DFT results

Compound & Symmetry & Case & experiment & Theory & Remark & Result \\
\hline
CdI2-type platinum(IV) selenide & - & sheet, 1L & - & MACE-MPA-0 (machine-learned potential) & doubtful: it includes the strain energy of another functional's geometry & formation energy -0.4 eV/atom \\
Sb2SSeTe & R3m & Zn substitutional on Sb (Zn_Sb) (3-fold site), on 1 of 14 sublattice sites & - & PBE+D3(BJ) & - & cell parameter a 4.032 Å; unit-cell parameter c 28.47 Å; average distance from the dopant site to its 3 nearest neighbors 2.313 Å; relative change in mean atomic volume -0.959 % \\
Mg2PCl & P3m1 & (11-20) surface, 9.9 Å film & - & HSE06@PBE & - & calculated lowest direct bandgap 2.281 eV \\
SnGeSSe3 & P3m1 & - & - & r2SCAN & - & calculated max. energy gap near EF 0.341 eV; calculated energy gap between occupied and unoccupied states 0.341 eV \\
HgZn2SeTe2 & Imm2 & - & - & Stillinger-Weber (force field) & - & GH 20.18 GPa; E_Hill 53.85 GPa \\
rocksalt tantalum(IV) carbide(110) & Fm-3m & d_slab = 6.3 Å & - & vdW-DF-C09 & - & DOS near EF (about ±0.2 eV) 0.349 states/eV per atom \\
In2Ga3AlSb6 & P3m1 & - & - & PBE & - & cell parameter a 4.498 Å; unit-cell parameter c 22.06 Å \\
CsCl-type rubidium bromide(110) & Pm-3m & d_slab = 11.5 Å & - & PBE+D4 & - & ionization potential (IP) 5.1 eV \\
ordered Hf0.5Zr0.5N & P2/m & - & - & r2SCAN & - & DOS near EF (about ±0.4 eV) 0.291 states/eV per atom \\
CoNiSi2(010) & Pmn21 & d_slab = 5.2 Å & - & r2SCAN & doubtful: it includes the strain energy of another functional's geometry & surface energy γ 2.8 J/m2 \\
ordered Sc0.5In0.5N(010) & Pmmn & d_slab = 6.8 Å & - & LDA & - & ionization potential (IP) 4.4 eV \\
RhGe & Pnma & (001) surface, 6.5 Å film & - & vdW-DF-cx & doubtful & DOS near EF (about ±0.2 eV) 0.331 states/eV per atom \\
Li3Ga2(0001) & R-3m & d_slab = 4.6 Å & - & PBE & - & vacuum work function 2.7 eV \\
fcc nickel & - & - & ordered moment = 0.6 μB (fcc, for Ni, 0 K, neutron diffraction) & PBEsol & - & DOS near EF (about ±0.2 eV) 1.708 states/eV per atom; avg. Fermi velocity vF 2.819 10⁵ m/s; near-EF spin polarization -79.49 %; maximum local spin moment 0.704 μB \\
ZrTiO4 & P2/c & (001) surface, 5.2 Å film & - & PBE & - & ionization potential (IP) 6.2 eV \\
CaZn2P2 & P-3m1 & (11-20) surface, 4.0 Å film & - & HSE06 & - & calculated band gap 2.4 eV \\
GaSe & P63/mmc & - & - & r2SCAN & - & DOS near EF (about ±0.4 eV) 0.278 states/eV per atom \\
Hf2Ta3Nb3C8 & Cm & - & - & PET-OMat-S (machine-learned potential) & - & GH 177.1 GPa; E_Hill 438.6 GPa; isotropic Poisson ratio (VRH) 0.238 \\
Hf2TiSe6 & R-3 & sheet, 2 layers & - & LDA & doubtful & DOS near EF (about ±0.2 eV) 0.139 states/eV per atom \\
Al3AsSb2(010) & Imm2 & d_slab = 6.3 Å & - & LDA & - & average nearest-neighbor distance ⟨dNN⟩ 2.531 Å; z_max − z_min of the slab's atomic positions 4.739 Å; smallest interatomic separation 2.464 Å \\
CoAgAl2 & P4/mmm & neutral Ag-site vacancy (V_Ag), 32-atom supercell, referenced to the pure elements & - & MACE-MPA-0 (machine-learned potential) & - & formation energy E_f 0.6 eV \\
Pb2TeSe & Pmc21 & - & PbSe0.5Te0.5 (alloy, Fm-3m): band gap = 0.3 eV (300 K, optical gap) & PBEsol & - & calculated band gap 0.4 eV \\
ZrAl3 & C2/m & - & - & PBEsol & - & DOS near EF (about ±0.4 eV) 0.262 states/eV per atom \\
VMoCo2Si2(100) & Pmn21 & d_slab = 7.1 Å & - & PBEsol & - & average nearest-neighbor distance ⟨dNN⟩ 2.309 Å; z_max − z_min of the slab's atomic positions 5.668 Å; smallest interatomic separation 2.179 Å \\